HISS gives a Hf₂CSi(11-20) slab (P6₃/mmc) (slab thickness = 6.5 Å) (remark: doubtful) a DOS within ~0.2 eV of E_F of 0.462 states/eV per atom.

DFT (r2SCAN) gives SrNi₃ intermetallic (R-3m) a magnetic moment of 0.2 μ_B/atom.

hybrid DFT (HSE06) gives the V_Cd⁰ defect (site 3 of 3) in Pb₄Cd₃S₇ (lead cadmium sulfide) (Cm) (42-site supercell) a calculated ε(lowest unoccupied) − ε(highest occupied) of 0.000 eV.

DFT (LDA) gives the Se_Si defect (site 1 of 2) in α-silicon nitride (P31c) (1/12 substitution) a calculated largest E_g near the Fermi energy of 2.475 eV and a calculated ε(lowest unoccupied) − ε(highest occupied) of 2.475 eV. Experimentally, undoped Si3N4 (P31c) has an optical gap of 5.6 eV (powder, diffuse reflectance edge).

DFT (r2SCAN) predicts that a film with its surfaces parallel to the (010) planes of PtAg₃ intermetallic (thickness ≈ 8 Å, indexed as {110} in the underlying cubic cell, Cd substituted for the outermost Ag) has a vacuum work function of 4.0 eV.

v2-sregTM predicts that a (11-20) slab of Y₅N (yttrium nitride) (R-3m) (slab thickness = 5.2 Å) has a DOS within ~0.2 eV of E_F of 1.802 states/eV per atom.

DFT (r2SCAN) predicts that the Si_Ge defect (8-fold site) in Ca₅Ge₃O (Fmmm) (1/12 substitution) has a unit-cell edge length a of 10.93 angstrom, a b of 10.95 angstrom, a c-axis length of 14.72 angstrom, an average nearest-neighbor distance at the 8-coordinate dopant site of 3.211 angstrom and a relative change in volume per atom of -0.070 %.

DFT-PBEsol predicts that the Zr_Bi⁰ defect in Sc₂Zr₂BiAs (scandium zirconium bismuth arsenide) (I4mm) (30 atoms per supercell, pure elements as reference) has a formation enthalpy of 3.2 eV.

RS-DDH gives MgCdIn₄O₈ (magnesium cadmium indium oxide) (C2/m) a calculated largest E_g near the Fermi energy of 2.518 eV and a calculated ε(lowest unoccupied) − ε(highest occupied) of 2.518 eV.

PET-OMat-S (machine-learned potential) gives TiV₃Ru₂Si₄ (titanium vanadium ruthenium silicide) (Amm2) (remark: doubtful: the cell and its end members may not have kept one structure) an enthalpy of mixing ΔH_mix from the P4/mbm end members Ti₂RuSi₂ and V₂RuSi₂ of -0.885 meV per atom.

DFT (r2SCAN) gives the Y_Lu defect in Ba₂LuWO₆ (barium lutetium tungsten oxide) (Fm-3m) (1/4 substitution) a substitution energy E_sub of 0.1 eV.

DFT-PBEsol gives Pd₃Au₂AgSn₆ intermetallic (C2/m) a formation enthalpy of -0.4 eV/atom.

DFT (r2SCAN) predicts that the V_P⁰ defect (site 2 of 4) in GaAlB₂P₄ (Pm) (64 atoms per supercell, pure elements as reference) has a formation enthalpy of 3.9 eV.

r2SCAN+rVV10 gives the (001) surface of InNbO4 (C2/m) (13.3 Å film) an ionization potential of 8.6 eV.

optB86b-vdW gives the Sb_Ge defect (12-fold site) in V₁₀Ge₇ (vanadium germanide) (P-31m) (1/14 substitution) a DOS within ~0.4 eV of E_F of 0.851 states/eV per atom.

HISS+SOC predicts that a (100) slab of AlSb (aluminum antimonide) (P4₂/mnm) (slab thickness = 11.2 Å) has an electron affinity χ of 4.7 eV. When AlSb (F-43m) is measured, the electron affinity is 3.64 eV.

DFT (r2SCAN) gives the As_S defect in KMgCuS₂ (potassium magnesium copper sulfide) (P-1) (1/12 substitution) a total magnetic moment per cell of 1 Bohr magnetons and a largest single-site spin moment (m_max) of 0.220 Bohr magnetons.

DFT-PBEsol gives a (001) slab of Au₁₂Ge (gold germanide) (Im-3) (slab thickness = 7.7 Å) a surface formation energy of 1.0 J/m^2.

hybrid DFT (HSE06) gives MgCN₂ (magnesium cyanamide) (Pnma) a calculated largest E_g near the Fermi energy of 5.779 eV and a calculated ε(lowest unoccupied) − ε(highest occupied) of 5.779 eV.

DFT-PBEsol predicts that a (11-20) slab of CeTi₂O₆ (cerium titanium oxide) (P-31m) (slab thickness = 7.6 Å) has an electron affinity χ of 5.2 eV.

hybrid DFT (HSE06) gives a neutral Cu-on-Si antisite (4-fold site) in Ca2Pt4CuSi3 (P-4m2) (30-atom cell) a DOS within ~0.4 eV of E_F of 0.379 states/eV per atom.

DFT (r2SCAN) gives a (10-10) slab of ZrTiSn intermetallic (P-62m) (slab thickness = 19.3 Å) a calculated electronic band gap of 0.0 eV.

DFT (r2SCAN) gives a neutral La-on-Ni antisite in LaIr3Ni2 (P6/mmm) (36-atom cell, from the pure elements) a formation enthalpy of 1.8 eV.

r2SCAN+D3(BJ) gives a sheet of Zr3VTe8 (R-3m) (1 layer) (remark: doubtful: the cells may be in different spin or electronic states, so their differences needn't come from the stated change) a magnetic moment of 0.1 μ_B/atom.

HSEsol predicts that a scheelite-type RbO₄I(001) slab (slab thickness = 12.9 Å) has an ionization potential of 9.0 eV.

LAK gives the V_As⁰ defect in Ca₂AlGeAs (P-1) (30 atoms per supercell, pure elements as reference) (remark: doubtful: it includes the strain energy of another functional's geometry) a formation enthalpy of 3.2 eV.

r2SCAN+rVV10 gives the Hf_Ta defect (4-fold site) in Ta₅B₂P (Fmmm) (1/20 substitution) a DOS within ~0.4 eV of E_F of 0.193 states/eV per atom.

mTASK gives Se substituting for S in galena (PbS) (Fm-3m) (12.5% Se) a calculated largest E_g near the Fermi energy of 1.569 eV and a calculated ε(lowest unoccupied) − ε(highest occupied) of 1.569 eV. Measurements on undoped PbS (Fm-3m) find a band gap of 0.42 eV (300 K).

PET-OMat-S (machine-learned potential) predicts that a (10-10) slab of Ru₅Rh intermetallic (R32) (slab thickness = 4.0 Å) has a surface formation energy of 3.0 J/m^2.

EV93 gives the (001) surface of GeO2 (Pnma) (12.2 Å film) an electron affinity χ of 5.9 eV.

DFT (r2SCAN) predicts that the Ir_Cu defect in tetragonal spinel GeCu₂O₄ (1/8 substitution) has a unit-cell edge length a of 5.550 angstrom, an average nearest-neighbor distance at the 4-coordinate dopant site of 1.996 angstrom and a relative change in volume per atom of 7.183 %.

HSEsol+SOC predicts that a (101) film of BaMg (about 12 Å thick, with Sr for the outermost Ba) has a DOS within ~0.2 eV of E_F of 0.727 states/eV per atom.